Ga<sub>2</sub>InScN<sub>4</sub> (space group No. 166) ((0001)-plane biaxial strain: -1.2%) was studied in GGA-PBEsol, where its V/N equals 10.4 Å3/atom. Within HSE06, ordered GaP<sub>0.2</sub>As<sub>0.8</sub> (space group No. 119) is found to have a V/N of 22.4 Å3/atom. Within GGA-PBEsol, PbTiMg<sub>2</sub> (space group No. 12) is found to have a V/N of 20.2 Å3/atom. Within LDA, GaNi<sub>4</sub>La (space group No. 65) is found to have a V/N of 13.8 Å3/atom. Within GGA-PBEsol, AlInY<sub>2</sub>N<sub>4</sub> (space group No. 156) is found to have a V/N of 15.4 Å3/atom. Within PBEsol+D3, SnCdCs<sub>2</sub>Cl<sub>6</sub> (space group No. 225) is found to have a V/N of 30.3 Å3/atom. AlGa<sub>4</sub>N<sub>2</sub>As<sub>3</sub> (space group No. 160) ((0001)-plane biaxial strain: -0.5%) was studied in r²SCAN, where its V/N equals 17.8 Å3/atom. TiBaN2 (space group I-42d) was studied in PET-OMat-S (machine-learned potential), where its V/N equals 17.5 Å3/atom. Within r²SCAN, CuPd (space group No. 166) is found to have a V/N of 13.4 Å3/atom. In experiments on CuPd (Pm-3m), the volume is 13.34 Å³/atom (diffraction). ordered Si<sub>0.5</sub>Ge<sub>0.5</sub> (space group No. 69) (at p = 2 GPa) was studied in BEEF-vdW, where its V/N equals 22.7 Å3/atom. Within SevenNet-0 (machine-learned potential), Cu<sub>2</sub>SrSe<sub>2</sub> (space group No. 164) is found to have a V/N of 21.5 Å3/atom. LaBiAl2O6 (space group R3) was studied in LDA, where its V/N equals 10.6 Å3/atom. Within BEEF-vdW, AlB<sub>2</sub> (aluminum diboride) (space group No. 191) is found to have a V/N of 8.5 Å3/atom. CuPtCo (space group No. 129) was studied in optB88-vdW, where its V/N equals 12.9 Å3/atom. BaSrF4 (space group P4/mmm) (1 + 1 superlattice) was studied in PET-MAD-S 1.6 (machine-learned potential), where its V/N equals 18.0 Å3/atom. V<sub>2</sub>Ta<sub>4</sub>C<sub>3</sub> (space group No. 156) was studied in r²SCAN, where its V/N equals 12.9 Å3/atom. Within MACE-MPA-0 (machine-learned potential), Zn<sub>5</sub>MgO<sub>6</sub> (space group No. 164) (uniaxially strained by +0.5% along [0001]) is found to have a V/N of 10.1 Å3/atom. AgHg2LuSe2S2 (space group Cm) was studied in MS0, where its V/N equals 27.3 Å3/atom. Within LDA, InGa<sub>3</sub>AsBi<sub>3</sub> (space group No. 38) ((001)-plane biaxial strain: +0.5%) is found to have a V/N of 29.8 Å3/atom. Within MACE-MPA-0 (machine-learned potential), BaSr2Ga3Sn3H3 (space group R3) is found to have a V/N of 22.8 Å3/atom. Ga<sub>2</sub>AuBaSi (space group No. 107) was studied in HSE06, where its V/N equals 22.0 Å3/atom. PbBrI (space group No. 166) was studied in SevenNet-0+D3(BJ) (machine-learned potential), where its V/N equals 38.4 Å3/atom. Ga4TeSeS2 (space group Cm, #8) was studied in HSE06+D3(BJ), where its V/N equals 23.9 Å3/atom. Ta2Nb2Pt (space group Cm) was studied in GGA-PBEsol, where its V/N equals 17.0 Å3/atom.